DFT results

At the r2SCAN meta-GGA level, Co2Pt2GeSi (P4mm, No. 99) shows a local magnetic moment on Co of 1.00 μ_B, a local magnetic moment on Ge of -0.06 μ_B and a local magnetic moment on Si of -0.04 μ_B.

According to r2SCAN+U, Li4FeGeO6 (C2) has an energy separation to the next valence band of the same spin of 0.95 eV.

At the r2SCAN meta-GGA level, CaRhPd2Ga4 (R-3m) shows an average volume per atom of 18 Å3/atom.

At the r2SCAN meta-GGA level, YRhAu2 (I-4m2, No. 119) shows a DOS at EF with SOC of 0.37 per eV per atom.

According to r2SCAN meta-GGA, Mg4Au5Sn (P4/mmm, No. 123) has an unscreened Drude plasma energy of 6.96 eV, a lowest unscreened intraband plasma energy over electric-field directions of 6.47 eV, a lowest-energy plasmon of 8.84 eV, a negative of the ratio of the real to the imaginary part of the permittivity at 633 nm of 1.7, an absorptance averaged over the solar spectrum in the opaque limit of 17 % and a visible light transmittance of a 10 nm film of 20 %.

According to r2SCAN meta-GGA, Pt3ZnSi5 (C2/c, No. 15) has a shear modulus of 29.7 GPa, a Young's modulus E of 84.0 GPa, a Poisson ratio of 0.41, a mass density of 9.15 g/cc, a K of 164 GPa and an A^U of 1.0.

According to r2SCAN meta-GGA, the 121Sb Mössbauer spectrum of Sc3Pd12Sb (P4/mmm) has a Sb isomer shift relative to InSb of 0.42 mm/s, a Sb quadrupole interaction eQV_zz of -1.08 mm/s, a zz component of the Sb electric-field-gradient tensor in its principal axis system of 2.46 ×10²¹ V/m² and a Sb quadrupolar asymmetry parameter ηQ of 0.00.

At the r2SCAN+rVV10 level, cesium bismuth telluride (C2/m, No. 12) shows a Bi–Te nearest-neighbor distance of 2.98 Å and a Cs–Te nearest-neighbor distance of 3.79 Å.

At the r2SCAN meta-GGA level, CrFeCo2 (P4/mmm, No. 123) shows an interband ε2 at 0.5 eV of 32, an interband ε2 at 0.75 eV of 19, an interband ε2 at 1 eV of 27, an interband ε2 at 1.25 eV of 48, an interband ε2 at 1.5 eV of 48 and an interband ε2 at 2 eV of 40.

According to r2SCAN meta-GGA, Sc5Co4In (P4/mmm, No. 123) has an unscreened Drude plasma energy of 3.75 eV, a lowest unscreened intraband plasma energy over electric-field directions of 2.97 eV, a lowest-energy plasmon of 13.35 eV, an absorptance averaged over the solar spectrum in the opaque limit of 50 %, a visible light transmittance of a 10 nm film of 26 % and a hyperbolic bandwidth of 0.00 eV.

At the HSE06 hybrid DFT level, C10H5ClF2N2OS (P-1) shows a calculated Eg of 3.6 eV.

At the r2SCAN meta-GGA level, ScHfZn3 (Cmcm) shows a N(EF) of 0.75 per eV per atom.

At the r2SCAN+rVV10 level, C9H12O3 (P-1, No. 2) shows a hole effective mass at 3° from [1−10] of 2.6 m₀ and a valence-band hole effective mass at an angle of 10° to c of 7.8 m₀.

According to r2SCAN+U, Ra3MnSn2O9 (P-3m1, No. 164) has an average volume per atom of 14 Å3/atom.

At the r2SCAN meta-GGA level, Ba2CaAu4Ge3 (P-4m2, No. 115) shows an Au–Ge nearest-neighbor distance of 2.59 Å, a Ca–Au nearest-neighbor distance of 2.89 Å and a Ba–Au nearest-neighbor distance of 3.47 Å.

At the r2SCAN+rVV10 level, Hf2AsTe2 (R-3m, No. 166) shows a L* value of 67, a CIE a* of -1, a CIELAB yellow-blue coordinate b* of 2 and a CIELAB chroma of 2.

At the r2SCAN meta-GGA level, Zr2MnZn6 (P-3m1, No. 164) shows a net magnetization of 0.0 μB/atom.

At the r2SCAN meta-GGA level, TiV2Al (F-43m, No. 216) shows a number of electrons in occupied 3d states per Ti atom of 2.9, a normalized first moment of the occupied Ti 3d projected density of states about EF of -1.52 eV, a number of electrons in occupied 3d states per V atom of 3.9, a normalized first moment of the occupied V 3d projected density of states about EF of -1.22 eV, a number of electrons in occupied 3p states per Al atom of 2.7 and a normalized first moment of the occupied Al 3p projected density of states about EF of -2.42 eV.

According to HSE06 hybrid DFT, CsMg4Sb2As (P4/mmm, No. 123) has a calculated Eg of 1.4 eV.

At the r2SCAN meta-GGA level, Sr2BiPtO6 (C2/m, No. 12) shows a number of electrons in occupied 2p states per O atom of 5.0 and a barycentre of the filled part of the O 2p band referenced to the valence band edge Ev of -2.69 eV.

At the r2SCAN meta-GGA level, Ti9C2N4 (P-3c1, No. 165) shows an average Bader volume of Ti of 10.7 Å3, an average Bader volume of C of 13.9 Å3 and an average Bader volume of N of 11.8 Å3.

At the r2SCAN+U level, ZnNiTi(PO4)3 (R3c) shows a calculated total gap width in the non-metallic spin channel of 3.25 eV.

At the r2SCAN meta-GGA level, FeNi3 (R-3m, No. 166) shows a number of electrons in occupied 3d states per Fe atom of 6.7, a normalized first moment of the occupied Fe 3d projected density of states about EF of -2.97 eV, a number of electrons in occupied 3d states per Ni atom of 8.8 and a normalized first moment of the occupied Ni 3d projected density of states about EF of -2.33 eV.

According to r2SCAN meta-GGA, CaIr2Al2 (P4/nmm, No. 129) has a shear modulus of 42.1 GPa, a Young's modulus E of 114 GPa, a Poisson ratio of 0.35, a mass density of 8.81 g/cc, a K of 129 GPa and an A^U of 0.17.

At the r2SCAN meta-GGA level, Sc6Ru5Au (Immm, No. 71) shows an average Bader volume of Sc of 10.1 Å3, an average Bader volume of Ru of 22.9 Å3 and an average Bader volume of Au of 25.0 Å3.

At the r2SCAN+rVV10 shifted to the HSE06 gap level, C15H13Cl3N3NdO (P-1) shows a real part of the refractive index at 589 nm with the electric field 13° off the b axis of 1.65, a n (λ = 589 nm, E at 34° to c) of 2.03 and a real part of the refractive index at 589 nm with the electric field 22° off the a axis of 2.14.

At the r2SCAN meta-GGA level, Ba3AlN3 (P2_1/c, No. 14) shows an energy above the ground-state hull of 57 meV/atom, a crystal binding energy relative to isolated atoms of 4.33 eV/atom and a mass density of 5.80 g/cc.

According to r2SCAN meta-GGA, Sc3Hf4TiN8 (R-3m) has a N(EF) of 0.26 per eV per atom.

According to r2SCAN meta-GGA, CaBi2F8 (C2/m, No. 12) has an average volume per atom of 14 Å3/atom.

According to r2SCAN meta-GGA, Na3BiO4 (P2/c) has a r2SCAN gap without SOC of 1.66 eV. As measured, Na3BiO4 (P2/c) has a band gap of 2.61 eV (monoclinic, powder).

According to r2SCAN meta-GGA, SrBi2Al2O7 (R32, No. 155) has an energy separation between the two highest valence bands of 0.00 eV.

According to r2SCAN meta-GGA, Gd3Ni6Ga2 (Im-3m, No. 229) has a saturation magnetization of 1.49 T and a spin polarization at the Fermi level of 17 %.